Calculated properties

B7Nb4O24Rb4Sb in P1, #1
functional: HSE06
calculated bandgap energy: 4.5 eV

HfN4Zr2 in Cmcm, #63
functional: HSE06
calculated bandgap energy: 0.8 eV

TaTe2 in C2/c
functional: r²SCAN+D4
calculated bandgap energy: 0.0 eV
lab value: TaTe2 (C2/m): band gap = 0 eV (metallic, no gap)

Ba3Cl2O5Y2 in I4/mmm, #139
functional: HSE06
calculated bandgap energy: 5.2 eV

Ba31CsN32PTi7 in P1, #1
functional: r²SCANh
calculated bandgap energy: 1.9 eV

AlCNSi in P3m1, #156
functional: HSE06
calculated bandgap energy: 4.1 eV

HoO6OsSr2 in I4/m, #87
functional: HSE06
remark: 4f levels left out
calculated bandgap energy: 2.1 eV

MoNaPb12S14 in R-3, #148
functional: HSE06
calculated bandgap energy: 1.0 eV

Al3As4Na9Sb2 in Ibam, #72
functional: HSE06
calculated bandgap energy: 1.6 eV

Re3B in P63/mcm
functional: r²SCAN
calculated bandgap energy: 0.0 eV
lab value: Re3B (Cmcm): band gap = 0 eV (a metal, no gap)

BLiSi in P6_3mc, #186
functional: HSE06
calculated bandgap energy: 1.3 eV

SSr3Te2 in P-3m1, #164
functional: HSE06
calculated bandgap energy: 2.4 eV

AgAlGaLiS5Zn in P2_1, #4
functional: HSE06
calculated bandgap energy: 3.4 eV

SrHf15O31 in P1
functional: HSE06
calculated bandgap energy: 4.8 eV

Be2C3Si2 in I-4m2, #119
functional: GW (G0W0 from r²SCAN)
calculated bandgap energy: 1.4 eV

K12PoS29Ti12 in P1, #1
functional: r²SCANh
calculated bandgap energy: 1.7 eV

Cu2LiO4Sb in C2/c, #15
functional: r²SCAN
calculated bandgap energy: 0.9 eV

Cl8KNb3 in P3m1, #156
functional: HSE06
calculated bandgap energy: 1.7 eV

RbSc10O3 in R3m
functional: r²SCAN
calculated bandgap energy: 0.0 eV

MnRh2Zn in Fm-3m
functional: r²SCAN
calculated bandgap energy: 0.0 eV

B12C2Zn in Imma, #74
functional: HSE06
calculated bandgap energy: 1.8 eV

HfLiSe4Tm in P4_122, #91
functional: HSE06
remark: 4f levels left out
calculated bandgap energy: 2.0 eV

ZnTiV2O8 in C2/m
functional: HSE06
calculated bandgap energy: 3.7 eV

InN3Si2 in Cmc2_1, #36
functional: HSE06
calculated bandgap energy: 1.9 eV

AsBiO3 in I4_1md, #109
functional: r²SCAN
calculated bandgap energy: 3.0 eV

antimony triazide in P-1, #2
functional: HSE06
calculated bandgap energy: 3.3 eV

Sb4ScY3 in Pm-3m, #221
functional: r²SCAN+rVV10
calculated bandgap energy: 0.0 eV

ZnBe8(SeO5)(SeO4)8 in P1
functional: HSE06
calculated bandgap energy: 4.7 eV

BeCdN4Si2 in I-4, #82
functional: HSE06
calculated bandgap energy: 4.5 eV

GaInN2 in P-4m2, #115
functional: HSE06
calculated bandgap energy: 1.2 eV
lab value: In0.5Ga0.5N (alloy, wurtzite, P63mc): band gap = 1.75 eV (film, 295 K, optical absorption)

Sr3Bi2Al2O3 in P-62c
functional: r²SCANh
calculated bandgap energy: 2.1 eV

NaSrLaWReO8(AsO4) in I-4
functional: HSE06
calculated bandgap energy: 4.3 eV